orthorhombic CsRb₂BiF₆ (cesium rubidium bismuth fluoride) [Pmmm, No. 47] by HSE06 hybrid DFT → calculated minimum direct band gap 6.23 eV, ρ_calc 5.01 g/cm3
orthorhombic CsHgBr₃ (cesium mercury bromide) [Pmm2, No. 25] by HSE06 hybrid DFT → calculated minimum direct band gap 2.93 eV [observed: CsHgBr3 (trigonal noncentrosymmetric, P32): band gap = 3.0 eV (powder, UV-vis diffuse reflectance)]
Sb4O5Br2 [P21/c] by HSE06 hybrid DFT → calculated minimum direct band gap 3.73 eV
rhombohedral ordered In₀.₂Ga₀.₄Al₀.₄Sb [R3m, No. 160] by HSE06 hybrid DFT → calculated minimum direct band gap 0.61 eV
TlScS2 [R-3m] by HSE06 hybrid DFT → calculated minimum direct band gap 2.56 eV
w-boron nitride by HSE06 hybrid DFT → calculated minimum direct band gap 9.98 eV [observed: BN (hexagonal (layered), P63/mmc): smallest direct gap = 6.42 eV (film, 300 K, photocurrent excitation spectroscopy)]
Ca2AgCl5 [Cm] by HSE06 hybrid DFT → calculated minimum direct band gap 5.24 eV
orthorhombic gallium sesquisulfide [Pmmn, No. 59] by HSE06 hybrid DFT → calculated minimum direct band gap 2.93 eV [observed: Ga2S3 (Cc): band gap = 2.8 eV]
YTiNbO6 [P21/c] by HSE06 hybrid DFT → calculated minimum direct band gap 4.43 eV
ErSc3O6 [Cc] by GGA-PBEsol (remark: 4f levels left out) → calculated minimum direct band gap 4.07 eV
antifluorite beryllium carbide by r2SCAN meta-GGA → calculated minimum direct band gap 4.65 eV
monoclinic SrGeS₂ [P2₁/c, No. 14] by HSE06 hybrid DFT → calculated minimum direct band gap 2.36 eV
LiTi6Nb3O20 [Cmm2] by HSE06 hybrid DFT → calculated minimum direct band gap 3.59 eV
hexagonal rubidium hydrogen selenide [P6₃mc, No. 186] by HSE06 hybrid DFT → calculated minimum direct band gap 3.68 eV
delafossite Ag₃Zn₂SbO₆ by r2SCAN+rVV10 → calculated minimum direct band gap 0.86 eV
CuScS2 [P3m1] by HSE06 hybrid DFT → calculated minimum direct band gap 2.68 eV [observed: smallest direct gap = 2.3 eV (optical absorption)]